How well do first-principles methods describe hexagonal CsVCl3?

Lattice constant c. Calculations give 6.193 Å with r²SCAN. In the lab it is 5.989 Å (diffraction) and 6.03 Å (hexagonal, CsNiCl3 type).

Volume. Calculations give 29.78 Å³/atom with PET-OMat-S (machine-learned potential), 28.85 Å³/atom with HSE, 28.72 Å³/atom with GGA-PBE and 28.22 Å³/atom with r²SCAN. Experiment gives 27.28 Å³/atom (diffraction) and 26.79 Å³/atom (diffraction).

Lattice constant a. Calculations give 7.253 Å with r²SCAN. In the lab it is 7.23 Å (hexagonal, CsNiCl3 type), 7.228 Å (diffraction) and 7.187 Å (diffraction).